Formula & Symmetry & System & measured & Theory & Result \\
\hline
Al$_{2}$InGaO$_{6}$ & R3, No. 146 & -1.6% uniaxial strain parallel to [11$\bar{2}$0] & - & PBEsol & lattice constant a 5.025 Å; lattice constant c 13.39 Å; density 5.756 g/cm³; mean distance to the nearest neighbour 1.901 Å; shortest distance from In to its first shell of neighbours 2.063 Å; longest distance from In to its first shell of neighbours 2.304 Å \\
GeBi$_{2}$Se$_{2}$Te$_{2}$ & I$\bar{4}$m2, No. 119 & at p = 8 GPa & - & PBE & lattice constant a 5.793 Å; lattice constant c 11.55 Å; density 7.744 g/cm³; mean distance to the nearest neighbour 2.844 Å; shortest distance from Se to its first shell of neighbours 2.897 Å; longest distance from Se to its first shell of neighbours 2.942 Å \\
Au$_{2}$P$_{3}$ & C2/m, No. 12 & -1.6% uniaxial strain parallel to [010] & Au2P3 (C2/m): a = 5.863, b = 14.439, c = 4.674 Å (X-ray diffraction, on the paper's own axes) & PBEsol & lattice constant a 5.859 Å; lattice constant b 14.30 Å; lattice constant c 4.725 Å; density 8.643 g/cm³; mean distance to the nearest neighbour 2.257 Å; shortest distance from Au to its first shell of neighbours 2.332 Å \\
Ba$_{2}$SbVO$_{6}$ & I4/mmm, No. 139 & - & - & PBE+U & lattice constant a 5.757 Å; lattice constant c 8.330 Å \\
AlV & P$\bar{6}$m2, No. 187 & - & - & PBEsol & lattice constant a 2.730 Å; lattice constant c 4.376 Å; density 4.580 g/cm³; mean distance to the nearest neighbour 2.697 Å; shortest distance from Al to its first shell of neighbours 2.697 Å; longest distance from Al to its first shell of neighbours 2.730 Å \\
Mn2SeTe & C222 & - & - & PBEsol & lattice constant a 5.798 Å; lattice constant b 5.971 Å; lattice constant c 5.920 Å; density 5.128 g/cm³; mean distance to the nearest neighbour 2.511 Å; shortest distance from Te to its first shell of neighbours 2.648 Å \\
CaCuP & P6$_{3}$/mmc, No. 194 & +3% uniaxial strain parallel to [0001] & unstrained CaCuP (P63/mmc): a = 4.06, c = 7.811 Å (powder XRD) & r2SCAN & lattice constant a 3.993 Å; lattice constant c 8.129 Å; density 3.982 g/cm³; mean distance to the nearest neighbour 2.561 Å; shortest distance from Ca to its first shell of neighbours 3.073 Å; longest distance from Ca to its first shell of neighbours 3.073 Å \\
ReMo₃S₅Se₃ & P3m1, trigonal & - & - & PBE+D3(BJ) & lattice constant a 3.211 Å; lattice constant c 24.43 Å; density 6.633 g/cm³; mean distance to the nearest neighbour 2.440 Å \\
NbWO4 & Cmmm & -0.75% uniaxial strain along [100] & - & PBEsol & lattice constant a 6.930 Å; lattice constant b 7.042 Å; lattice constant c 2.775 Å; density 8.358 g/cm³; mean distance to the nearest neighbour 1.987 Å; shortest distance from W to its first shell of neighbours 1.947 Å \\
RuCo2NiSi8 & C2/m & at 3 GPa & - & PBE & lattice constant a 12.78 Å; lattice constant b 3.799 Å; lattice constant c 6.650 Å; density 5.240 g/cm³; mean distance to the nearest neighbour 2.312 Å; shortest distance from Ni to its first shell of neighbours 2.325 Å \\
MoP & P6$_{3}$/mmc, No. 194 & - & MoP (P-6m2): density = 7.34 g/cm³ & PBEsol & lattice constant a 3.206 Å; lattice constant c 12.73 Å; density 7.442 g/cm³; mean distance to the nearest neighbour 2.437 Å \\
In2O3 & Pbcn & - & a = 7.929, b = 5.482, c = 5.59 Å (powder, on the paper's own axes); In2O3 (bcc, Ia-3): density = 7.18 g/cm³ & r2SCAN & lattice constant a 7.991 Å; lattice constant b 5.527 Å; lattice constant c 5.622 Å; density 7.427 g/cm³; mean distance to the nearest neighbour 2.146 Å; shortest distance from In to its first shell of neighbours 2.139 Å \\
SnAsBr & P3m1, No. 156 & - & - & r2SCAN+D3(BJ) & lattice constant a 3.990 Å; lattice constant c 6.200 Å; density 5.315 g/cm³; mean distance to the nearest neighbour 2.761 Å \\
Sc$_{2}$GaN$_{3}$ & Immm, No. 71 & - & - & PBE & lattice constant a 3.143 Å; lattice constant b 4.515 Å; lattice constant c 9.324 Å; density 5.061 g/cm³; mean distance to the nearest neighbour 2.193 Å \\
AuTlI$_{4}$ & P2$_{1}$/c, No. 14 & +1% isotropic strain within the (001) plane & - & rev-vdW-DF2 & lattice constant a 8.334 Å; lattice constant b 4.906 Å; lattice constant c 13.80 Å; density 6.317 g/cm³; mean distance to the nearest neighbour 2.805 Å; shortest distance from I to its first shell of neighbours 2.661 Å \\
BaCaTi$_{2}$O$_{6}$ & P4/mmm, No. 123 & - & - & PBEsol & lattice constant a 3.918 Å; lattice constant c 7.817 Å; density 5.109 g/cm³; mean distance to the nearest neighbour 2.099 Å; shortest distance from Ba to its first shell of neighbours 2.770 Å; longest distance from Ba to its first shell of neighbours 2.845 Å \\
CuAlSSe & R3m, No. 160 & - & - & PBE & lattice constant a 3.882 Å; lattice constant c 19.27 Å; density 3.992 g/cm³; mean distance to the nearest neighbour 2.286 Å; shortest distance from Se to its first shell of neighbours 2.494 Å; longest distance from Se to its first shell of neighbours 2.494 Å \\
InGa$_{2}$SbBi$_{2}$ & P3m1, No. 156 & +0.75% isotropic strain within the (0001) plane & - & r2SCAN & lattice constant a 4.578 Å; lattice constant c 11.07 Å; density 6.564 g/cm³; mean distance to the nearest neighbour 2.739 Å; shortest distance from Bi to its first shell of neighbours 2.750 Å; longest distance from Bi to its first shell of neighbours 2.921 Å \\
LiZnBiS4 & I-4 & at 0.5 GPa & - & PBE & lattice constant a 5.712 Å; lattice constant c 10.56 Å; density 3.948 g/cm³; mean distance to the nearest neighbour 2.379 Å; mean distance from the Bi site to its 4 nearest neighbours 2.497 Å \\
Sr2FeO3Cl & P4/nmm & -3% uniaxial strain along [110] & unstrained Sr2FeO3Cl (P4/nmm): a = 3.92, c = 14.297 Å & PBEsol & lattice constant a 3.828 Å; lattice constant c 14.52 Å; density 4.914 g/cm³; mean distance to the nearest neighbour 2.232 Å; shortest distance from Fe to its first shell of neighbours 1.923 Å; longest distance from Fe to its first shell of neighbours 1.938 Å \\
Li$_{2}$GaAlO$_{4}$ & C2/m, No. 12 & - & - & PBEsol & lattice constant a 9.684 Å; lattice constant b 2.858 Å; lattice constant c 4.964 Å; density 4.282 g/cm³; mean distance to the nearest neighbour 1.976 Å; β of the conventional cell 99.75 ° \\
InGaNAs & P3m1, No. 156 & +2.4% uniaxial strain parallel to [11$\bar{2}$0] & - & PBEsol & lattice constant a 3.744 Å; lattice constant c 12.38 Å; density 5.949 g/cm³; mean distance to the nearest neighbour 2.193 Å; shortest distance from As to its first shell of neighbours 2.364 Å; longest distance from As to its first shell of neighbours 2.673 Å \\
trirutile-type MgTa$_{2}$O$_{6}$ & - & - & a = 4.713, c = 9.187 Å (trirutile) & PBEsol & lattice constant a 4.728 Å; lattice constant c 9.181 Å; density 7.802 g/cm³; mean distance to the nearest neighbour 1.991 Å \\
Pb$_{4}$Sb$_{2}$S$_{5}$Te$_{2}$ & R$\bar{3}$m, No. 166 & -1.6% uniaxial strain parallel to [1$\bar{1}$00] & - & r2SCAN+rVV10 & lattice constant a 4.140 Å; lattice constant c 71.70 Å; density 6.896 g/cm³; mean distance to the nearest neighbour 2.944 Å; shortest distance from Sb to its first shell of neighbours 2.917 Å; longest distance from Sb to its first shell of neighbours 2.968 Å \\
Au$_{3}$Ag$_{2}$Cu$_{2}$Al$_{2}$ & P3m1, No. 156 & at p = 1.5 GPa & - & PBEsol & lattice constant a 4.369 Å; lattice constant c 8.184 Å; density 12.12 g/cm³; mean distance to the nearest neighbour 2.619 Å; shortest distance from Cu to its first shell of neighbours 2.528 Å; longest distance from Cu to its first shell of neighbours 3.165 Å \\
In$_{6}$AsSb$_{5}$ & Cm, No. 8 & - & - & r2SCAN & lattice constant a 19.93 Å; lattice constant b 4.591 Å; lattice constant c 9.187 Å; density 5.573 g/cm³; mean distance to the nearest neighbour 2.775 Å; β of the conventional cell 103.3 ° \\
Sn$_{5}$Ge$_{5}$Si$_{6}$ & Cm, No. 8 & +1.5% isotropic strain within the (001) plane & - & PBEsol & lattice constant a 28.40 Å; lattice constant b 4.168 Å; lattice constant c 7.136 Å; density 4.583 g/cm³; mean distance to the nearest neighbour 2.492 Å; shortest distance from Sn to its first shell of neighbours 2.570 Å \\
EuMnIn4 & Pmma & - & - & PBE+U & lattice constant a 8.691 Å; lattice constant b 4.435 Å; lattice constant c 7.791 Å \\
Ba$_{3}$MnNiO$_{6}$ & C2/c, No. 15 & - & - & PBE+U & lattice constant a 9.377 Å; lattice constant b 10.20 Å; lattice constant c 7.077 Å; β of the conventional cell 95.10 ° \\
AgCu$_{2}$Sn & P3m1, No. 156 & - & - & PBE & lattice constant a 4.515 Å; lattice constant c 11.17 Å; density 8.930 g/cm³; mean distance to the nearest neighbour 2.695 Å \\
CoPt2NiSi2 & R3m & at 5 GPa & - & r2SCAN & lattice constant a 3.791 Å; lattice constant c 19.30 Å; density 11.70 g/cm³; mean distance to the nearest neighbour 2.268 Å; shortest distance from Co to its first shell of neighbours 2.214 Å; longest distance from Co to its first shell of neighbours 2.302 Å \\
Mg$_{10}$AlAs & Amm2, No. 38 & -2.4% uniaxial strain parallel to [010] & - & PBEsol & lattice constant a 10.22 Å; lattice constant b 3.109 Å; lattice constant c 15.81 Å; density 2.280 g/cm³; mean distance to the nearest neighbour 2.992 Å; shortest distance from Mg to its first shell of neighbours 2.905 Å \\